GGA-PBE gives InAlO3 (space group C2/m) (at 4 GPa) a volume per atom of 11.9 Å^3/atom.
AM05 predicts that CuZrSi2 (space group No. 129) (under biaxial strain of -1% in the (001) plane) has a volume per atom of 14.9 Å^3/atom.
LDA gives BiOCl (space group Pnma) a volume per atom of 17.9 Å^3/atom. In experiments on BiOCl (P4/nmm), the volume is 18.59 Å³/atom (diffraction).
r²SCAN predicts that Pb2MgTeO6 (space group No. 225) (under biaxial strain of +1% in the (001) plane) has a volume per atom of 12.8 Å^3/atom. Experiment gives unstrained Pb2MgTeO6 (Fm-3m) a volume of 12.79 Å³/atom (diffraction).